{"formula": "BaZnBi₂", "sg": "I4/mmm", "xc": "r²SCAN+rVV10", "computed electronic band gap [eV]": 0.00, "expt.": "band gap = 0 eV (a metal, no gap)"}